| crystal | symmetry | case | method | result | experimental value |
|---|---|---|---|---|---|
| InO(OH) | Pmn21 | - | HSE06+D3 | calculated E_gap 3.71 eV | optical gap 3.7 eV (at an unstated temperature, by diffuse reflectance, on a powder) |
| B2 RhGa | Pm-3m | - | r²SCAN | heat of formation -0.73 eV atom⁻¹ | formation enthalpy -146 kJ/mol (give or take 0.024, by direct synthesis calorimetry) |
| K₂SmF₅ | Pnma, orthorhombic | - | r²SCAN | shear modulus 21 GPa; tensile modulus 54 GPa | - |
| MgSc₂O₄ | Fd3̄m, cubic | - | HSE | calculated Eg^dir 5.73 eV | - |
| NdPdGa3 | I-4m2 | - | r²SCAN | density 8.05 g/cm3; energy above the convex hull of competing phases 34 meV per atom; density of states at the Fermi energy 0.35 per eV per atom | - |
| PdSnSe₃ | C2/m, monoclinic | - | r²SCAN+rVV10 | shear modulus 13 GPa; tensile modulus 33 GPa | - |
| thallium tantalum selenide | I4̄3m, cubic | - | r²SCAN, averaged at 300 K, over all directions | ⟨mh*⟩ 0.95 mₑ | - |
| inverse Heusler Mn2CoSi | F-43m | (110) surface | r²SCAN | work function φ 4.61 eV | - |
| (211)-oriented half-Heusler MgPdSb surface | - | - | r²SCAN+rVV10 | E_surf 1.19 J/m² | - |
| (311̄)-oriented Ca₂Ti₃O₈ surface | C2/m, monoclinic | - | HSE06, as a correction to r²SCAN+rVV10 | HSE06 ionisation potential (IP) 7.58 eV; electron affinity (EA) from the HSE06 hybrid functional 3.15 eV | - |
| BaThN₂ | R3̄m, rhombohedral | - | r²SCAN+rVV10 | bulk modulus K 120 GPa | - |
| Cu₂ZnSiSe₂S₂ | P1, triclinic | - | r²SCAN+rVV10 | magnetic moment per atom 0.00 Bohr magnetons per atom | - |